Q: What does LDA give for Nb6CdIn (Pm-3)?
A: The calculated E_g is 0.00 eV.

Task: estimate the r2SCAN+D3(BJ) result for a sheet of SiS2.
Answer: electron affinity χ 3.69 eV

Task: estimate the HSE06@PBE result for the (001) face of monoclinic aluminum tantalate (P2/c, no. 13) (9.8 Å thick film).
Answer: calculated E_g 4.87 eV

Q: What does LDA give for the (010) face of orthorhombic NiFeB2 (Pmc21, no. 26) (3.9 Å thick film) (remark: doubtful)?
A: The DOS near E_F (about ±0.2 eV) is 1.129 states/eV per atom.

Q: What does PBE give for the (110) face of cubic niobium (Im-3m, no. 229) (7.0 Å thick film)?
A: The specific surface energy is 2.11 J/m^2.
In the lab, Nb (Im-3m) shows a mean surface energy of 2.1 J/m² (high temperature, near melting point).

Task: estimate the PET-MAD-S 1.6+D3(BJ) (machine-learned potential) result for a 2D sheet of rhombohedral In2SeS (R3m, no. 160) (layer count 2).
Answer: energy of cleavage 0.31 J/m^2

Q: What does LDA give for AuReO4 (I41/a) (remark: doubtful: it includes the strain energy of another functional's geometry)?
A: The ΔE_f is -1.25 eV atom⁻¹.

Q: What does PET-OMAD-S (machine-learned potential) give for hexagonal titanium monosulfide (P-6m2, no. 187)?
A: The ΔE_f is -1.66 eV atom⁻¹.
Experimentally, TiS (P63/mmc) has a formation enthalpy of -269.8 kJ/mol (thermochemical tables of Kubaschewski et al.).

Task: estimate the vdW-DF2 result for infinite-layer CuCaO2.
Answer: DOS near E_F (about ±0.4 eV) 0.171 states/eV per atom

Q: What does PBEsol give for a neutral vacant S site (VS) (next to 2 Re and 1 Ta) in orthorhombic ReTaS2Te2 (Imm2, no. 44) (24-site supercell, all Δμ = 0 relative to the elemental phases)?
A: The E_form is 3.83 eV.

Q: What does LDA give for a 2D sheet of rhombohedral ScSbSeTe2 (R3m, no. 160) (layer count 2)?
A: The calculated E_g is 0.00 eV.

Task: estimate the PBE result for the (110) surface of rock-salt TiC (Fm-3m) (10.7 Å film).
Answer: average nearest-neighbor distance ⟨d_NN⟩ 2.120 angstrom, film thickness measured between the outermost atomic centers 9.197 angstrom and minimum nearest-neighbour distance 2.035 angstrom

Q: What does BLYP give for the (110) surface of zinc-blende GaN (F-43m) (11.2 Å film)?
A: The specific surface energy is 1.52 J/m^2.

Q: What does r2SCAN+D3(BJ) give for a 2D sheet of monoclinic Mo2SSe2Te (P21/m, no. 11) (1L)?
A: The m_e* is 0.55 m_e.

Q: What does r2SCAN give for monoclinic SnCuAg2 (P21/m, no. 11)?
A: The mean atomic volume is 17.3 Å³ per atom.

Q: What does PBEsol give for the (110) face of zinc-blende tin carbide (film thickness: 5.3 Å, termination: H)?
A: The ionization potential (IP) is 4.68 eV.

Q: What does LDA give for the (11-20) surface of BeZrB (P-6m2) (5.1 Å film)?
A: The calculated E_g is 0.00 eV.

Task: estimate the HSE06 result for a film with its surfaces parallel to the (11-20) planes of Bi2Mg2Ca (approximately 10 Å thick).
Answer: electron affinity χ 3.31 eV

Q: What does PBEsol give for Mg2AgLa (Fm-3m) (remark: doubtful: the cell and its end members may not have kept one structure)?
A: The ΔH_mix relative to Mg3La (Fm-3m) and Ag3La (Fm-3m) is 30.65 meV/atom.

Q: What does GFN1-xTB (tight binding) give for a neutral Nb-on-W antisite (NbW) in hexagonal WNbSe4 (P-6m2, no. 187) (24-atom host supercell)?
A: The DOS near E_F (about ±0.4 eV) is 0.733 states/eV per atom.

Task: estimate the PBEsol result for tetragonal NiPtGeSi (P4mm, no. 99) (remark: without LO-TO splitting).
Answer: highest phonon wavenumber at q = 0 (without LO–TO splitting) 305 cm-1

Task: estimate the r2SCAN+rVV10 result for Si substituting for As in Na3AsSe3 (P213) (1 in 4) (remark: doubtful: it includes the strain energy of another functional's geometry).
Answer: substitution energy E_sub 0.00 eV

Task: estimate the PBE+D3 result for the (010) face of monoclinic antimony phosphate (P21/m, no. 11) (18.2 Å thick film).
Answer: ionization potential (IP) 6.75 eV

Q: What does PBEsol give for S-site Br (BrS) (site 3 of 4) in trigonal CuTa2S4 (P3m1, no. 156) (substitution level 1/16) (remark: doubtful)?
A: The DOS near E_F (about ±0.4 eV) is 0.270 states/eV per atom.